DFT results

With DFT-PBE, we obtain for Cu2Ag2O3 [I41/amd, no. 141] an E_f of -0.35 eV atom⁻¹.
Calculations on BaAg2SiS4 [I-42m] with hybrid DFT (HSE06) yield a calculated smallest direct band-gap energy E_g,dir of 2.59 eV. Experimentally, BaAg2SiS4 (I-42m) has a smallest direct gap of 2.7 eV (powder, diffuse reflectance).
Calculations on potassium tetrafluoroferrate(III) [Cmcm, no. 63] with hybrid DFT (HSE06) yield a largest atomic magnetic moment of 4.06 μ_B, a saturation magnetisation μ_0M_s of 0.00 T and an E(lowest non-FM order) − E(FM) of -85 meV per magnetic atom.
With DFT (LDA), we obtain for BiO2 [C2/c] a net spin moment of 0.00 μB/atom.
Calculations on CuSm2RbSe4 [Cmcm, no. 63] with DFT (r2SCAN) yield a density of 5.77 g/cc and a formation energy ΔE_cp relative to the most competing phases of -25 meV atom⁻¹.
Calculations on BiAg2YSe4 [Cmm2, no. 35] with hybrid DFT (HSE06) yield a calculated smallest direct band-gap energy E_g,dir of 1.67 eV.
Calculations on YRbO2 [R-3m, no. 166] with hybrid DFT (HSE06) yield a net spin moment of 0.00 μB/atom.
With the RPA on formation and cohesion (on PBEsol's orbitals), we obtain for Heusler SnNi2Sc (remark: from white Sn) an ACFDT-RPA formation energy of -0.58 eV atom⁻¹.
Calculations on alpha-potassium holmium double tungstate with hybrid DFT (HSE06) (remark: 4f levels left out) yield a calculated band gap E_g of 5.21 eV.
With DFT (r2SCAN), we obtain for PmLuO3 [Cm] (remark: 4f moments left out) a net spin moment of 0.00 μB/atom.
Calculations on TiNiPd2 [Cmcm] (no spin) with DFT (r2SCAN) yield a bulk modulus of 200 GPa.
With DFT-PBE, we obtain for InZr3N [Pm-3m, no. 221] a density of 7.24 g/cc, an atomization energy per atom of 6.10 eV atom⁻¹ and a total DOS at the Fermi energy of 0.82 per eV per atom.
Calculations on CaSiO4H2 [Fdd2, no. 43] with r²SCAN+rVV10 yield a density of 2.90 g/cc and an atomization energy per atom of 5.36 eV atom⁻¹. In experiments on CaSiO4H2 (1.1-nm tobermorite (normal), orthorhombic), the density is 2380 kg/m³ (pseudocell, typical data, X-ray density).
With r²SCAN+U+rVV10, we obtain for rubidium manganese trichloride [Pnma, no. 62] a largest altermagnetic splitting between spin-up and spin-down bands of 0.05 eV, a mean altermagnetic spin-splitting energy ⟨ΔE⟩ of 0.004 eV and an energy by which the lowest altermagnetic ordering is favored over its best non-AM competitor of 5.5 meV per magnetic atom.
With r²SCAN+rVV10, we obtain for CoCsP [P4/nmm, no. 129] an E_f of -0.49 eV atom⁻¹.
With DFT-PBE, we obtain for VKTe2 [P21/m, no. 11] a density of 4.86 g/cc, a formation energy ΔE_cp relative to the most competing phases of 6 meV atom⁻¹ and an atomization energy per atom of 3.36 eV atom⁻¹.
Calculations on LiBe(CO3)F [R3] with hybrid DFT (HSE06) yield a calculated band gap E_g of 8.11 eV.
Calculations on Mo3W3Rb2Te6 [P-6, no. 174] with DFT (r2SCAN) yield a volume per atom of 28.8 Å³/atom.
With r²SCAN+rVV10, we obtain for Lu2Te3 [R-3c] a volume per atom of 33.2 Å³/atom.
With r²SCAN+rVV10, we obtain for LaThI6 [Pm] a volume per atom of 37.8 Å³/atom.
With r²SCAN+U, we obtain for FeMnO3 [P-1, no. 2] a net spin moment of 0.20 μB/atom.
With r²SCAN+rVV10, we obtain for NaMn2SbTe [P3m1] an E_f of -0.51 eV atom⁻¹.
With r²SCAN+U, we obtain for TcMnNiO4 [Imma, no. 74] an E_f of -1.70 eV atom⁻¹.
With r²SCAN, on the structure from r²SCAN, we obtain for YWN3 [Ama2] an electronic contribution to the dielectric constant (r2SCAN) of 8.96.
Calculations on V2O5 [P21] with DFT (r2SCAN) yield a calculated smallest direct band-gap energy E_g,dir of 2.15 eV. Measurements on V2O5 (Pmmn) find a smallest direct gap of 2.3 eV (powder, diffuse reflectance).
With r²SCAN+U, we obtain for Li3Mn2In3O8 [P-4m2] a volume per atom of 10.8 Å³/atom.
With DFT-PBE, we obtain for MnCs5S4 [I-4, no. 82] a largest atomic magnetic moment of 3.28 μ_B, a saturation magnetisation μ_0M_s of 0.12 T and an E(lowest non-FM order) − E(FM) of 0.0 meV per magnetic atom.
With DFT (r2SCAN), we obtain for Pa2Th3Sr2O13 [R-3m, no. 166] an ε_elec from r2SCAN of 4.52.
Calculations on Li2InGaS4 [Pc] with r²SCAN+rVV10 yield a volume per atom of 21.1 Å³/atom.
Calculations on Heusler AlAu2Sc with DFT-PBE yield a bulk modulus of 116 GPa.
Calculations on ZnK2S2 [Ibam, no. 72] with HSEsol yield an E_f of -1.20 eV atom⁻¹.
With r²SCANh, we obtain for MnO [I-4m2] a volume per atom of 12.9 Å³/atom. As measured, MnO (Fm-3m) has a volume of 11.02 Å³/atom (diffraction).